Computed values

Q: What does DFT (r2SCAN) give for HfTiInC (space group P63mc)?
A: The bulk modulus is 136 GPa.

Q: What does r²SCAN+rVV10 shifted to the HSE06 gap give for Cd4Se3S (space group Pmn21)?
A: The refractive index at 589 nm (along a) is 2.64, the refractive index at 589 nm (along b) is 2.64 and the refractive index at 589 nm (along c) is 2.68.
Experiment gives CdSe0.75S0.25 (alloy, P63mc) a refractive index of 2.38 (film, transmission).

Q: What does r²SCAN+U give for MnPtSbO6 (space group C2/c)?
A: The density is 7.79 g/cm³.

Q: What does r²SCAN+rVV10 give for Co5PtSe12 (space group C2/m)?
A: The energy of formation is -0.3 eV per atom.

Task: estimate the DFT (r2SCAN) result for CsRhCdH6 (space group P312).
Answer: mean Bader charge (Cs) 0.84 e, mean Bader charge (Rh) 0.18 e, mean Bader charge (Cd) 0.87 e and mean Bader charge (H) -0.32 e

Q: What does DFT (r2SCAN) give for MoCo3Ga2 (space group P4/mmm)?
A: The states at the Fermi level is 0.41 per eV per atom.

Q: What does hybrid DFT (HSE06) give for RbCmTe4 (space group P4/nbm)?
A: The computed band gap is 0.8 eV.

Task: estimate the r²SCAN+U result for O'3-NaNiO2 (space group C2/m).
Answer: quadrupole coupling size (Ni) 13.6 MHz, highest NQR line (Ni) 6.99 MHz, field gradient Vzz (O) -6.47 ×10²¹ V/m², field gradient's asymmetry (O) 0.25, quadrupole coupling size (O) 4.01 MHz and highest NQR line (O) 1.19 MHz

Q: What does r²SCAN+rVV10 give for C2H8Cl5Hg2N (space group P21/c)?
A: The electron density of states mass is 0.76 m_e, the effective density of conduction states at 300 K is 1.7e+19 per cm³, the distance to the next conduction band is 0.29 eV, the hole mass is 3.0 m_e, the hole density of states mass is 3.8 m_e and the effective density of valence states at 300 K is 1.8e+20 per cm³.

Task: estimate the r²SCAN+rVV10 result for MgHg2Te3 (space group Cmc21).
Answer: mean Bader basin volume (Mg) 7.7 Å³, mean Bader basin volume (Hg) 29.6 Å³ and mean Bader basin volume (Te) 46.2 Å³

Task: estimate the r²SCAN+U+rVV10 shifted to the HSE06 gap result for RbMnBr3 (space group P63/mmc).
Answer: refractive index at long wavelengths 1.83, electronic permittivity 3.34, refractive index at 589 nm 1.87, birefringence at long wavelengths 0.014, birefringence at 589 nm 0.015 and Abbe number 30

Task: estimate the hybrid DFT (HSE06) result for A-phase VO2 (space group P4/ncc).
Answer: sizes of the largest moments within atomic spheres (V) 0.73 μB and sizes of the largest moments within atomic spheres (O) 0.10 μB

Q: What does DFT (r2SCAN) give for Pu2O2(CN2) (space group P-3m1)?
A: The field gradient Vzz (N) is 1.49 ×10²¹ V/m², the field gradient's asymmetry (N) is 0.04, the quadrupole coupling size (N) is 0.739 MHz and the highest NQR line (N) is 0.562 MHz.

Q: What does r²SCAN+rVV10 shifted to the HSE06 gap give for C11H14BrNO2 (space group P-1)?
A: The refractive index at long wavelengths is 1.73, the electronic permittivity is 3.00, the refractive index at 589 nm is 1.77, the birefringence at long wavelengths is 0.302, the birefringence at 589 nm is 0.336 and the Abbe number is 27.

Q: What does DFT (r2SCAN) give for CaIn2N2 (space group R-3m)?
A: The states at the Fermi level per eV per atom of its element (Ca 3d) is 0.001, the states at the Fermi level per eV per atom of its element (In 5s) is 0.003, the states at the Fermi level per eV per atom of its element (In 5p) is 0.004 and the states at the Fermi level per eV per atom of its element (N 2p) is 0.003.

Q: What does DFT (r2SCAN) give for Zr4AuInC2 (space group P-6m2)?
A: The permittivity at 633 nm (ε1) is 2.9 and the permittivity at 633 nm (ε2) is 16.

Q: What does r²SCAN+rVV10 give for Y3Te2Se (space group C2/m)?
A: The absorption of a small sphere in water (400 to 700 nm) is 31 μm²/μm³ and the absorption of a small sphere in water (700 to 1350 nm) is 8.7 μm²/μm³.

Q: What does DFT (r2SCAN) give for Zr2PdPtAl2 (space group P-6m2)?
A: The reflectance (450 nm) is 55 %, the reflectance (550 nm) is 49 %, the reflectance (633 nm) is 55 % and the reflectance (650 nm) is 56 %.

Task: estimate the DFT (r2SCAN) result for ScMoGe (space group Pnma).
Answer: reflectance (450 nm) 52 %, reflectance (550 nm) 51 %, reflectance (633 nm) 52 % and reflectance (650 nm) 52 %

Q: What does DFT (r2SCAN) give for Ca2PtSn (space group P21/m)?
A: The elastic constant (C11) is 85.1 GPa, the elastic constant (C12) is 50.5 GPa, the elastic constant (C13) is 35.1 GPa, the elastic constant (C22) is 74.9 GPa, the elastic constant (C23) is 26.2 GPa and the elastic constant (C33) is 55.2 GPa.

Q: What does DFT (r2SCAN) give for Y2PdAu8 (space group Immm)?
A: The nearest neighbours (Pd–Au) is 2.61 Å, the nearest neighbours (Au–Au) is 2.76 Å and the nearest neighbours (Y–Au) is 2.94 Å.

Task: estimate the DFT (r2SCAN) result for Fe3Rh2Pt (space group P4/mmm).
Answer: log moment slope with log volume 0.48 and hydrostatic bulk modulus 212 GPa

Task: estimate the DFT (r2SCAN) result for SrAlSn (space group P63/mmc).
Answer: shear modulus 30.9 GPa, Young's modulus 74.4 GPa, Poisson ratio 0.21, density 4.48 g/cm³, hydrostatic bulk modulus 39.1 GPa and universal anisotropy index 0.67

Task: estimate the DFT (r2SCAN) result for Y6BiS4 (space group Cmcm).
Answer: permittivity at 633 nm (ε1) -4.7 and permittivity at 633 nm (ε2) 8.4

Q: What does DFT (r2SCAN) give for ScIn2F6 (space group P-1)?
A: The volume is 16 Å³ per atom.

Task: estimate the DFT (r2SCAN) result for ZnAl2B28 (space group P1).
Answer: mean Bader basin volume (Zn) 11.2 Å³, mean Bader basin volume (Al) 4.1 Å³ and mean Bader basin volume (B) 8.0 Å³

Task: estimate the DFT (r2SCAN) result for CrIr4CuGa2 (space group P4/mmm).
Answer: mean Bader basin volume (Cr) 8.8 Å³, mean Bader basin volume (Ir) 17.5 Å³, mean Bader basin volume (Cu) 9.7 Å³ and mean Bader basin volume (Ga) 9.7 Å³

Task: estimate the DFT (r2SCAN) result for CaFeAl11 (space group C2/m).
Answer: states at the Fermi level per eV per atom of its element (Ca 3d) 0.29, states at the Fermi level per eV per atom of its element (Fe 3d) 1.01 and states at the Fermi level per eV per atom of its element (Al 3p) 0.23

Task: estimate the r²SCAN+U result for Mg6FeO8 (space group Fm-3m).
Answer: energy of formation -2.7 eV per atom

Q: What does r²SCAN shifted to the HSE06 gap give for Rb2KNaH4 (space group Cmcm)?
A: The refractive index at 589 nm (along a) is 1.64, the refractive index at 589 nm (along b) is 1.64 and the refractive index at 589 nm (along c) is 1.63.

Q: What does r²SCAN+rVV10 give for Ba3ZnP3 (space group Cmce)?
A: The electrons per atom (filled shells, Ba 5p) is 6.0, the band centre from the Fermi level (filled shells, Ba 5p) is -12.80 eV, the electrons per atom (filled shells, Zn 3d) is 10, the band centre from the Fermi level (filled shells, Zn 3d) is -6.64 eV, the electrons per atom (filled shells, P 3p) is 4.7 and the band centre from the Fermi level (filled shells, P 3p) is -1.17 eV.

Task: estimate the DFT (r2SCAN) result for CaAl4 (space group I4/mmm).
Answer: volume 21 Å³ per atom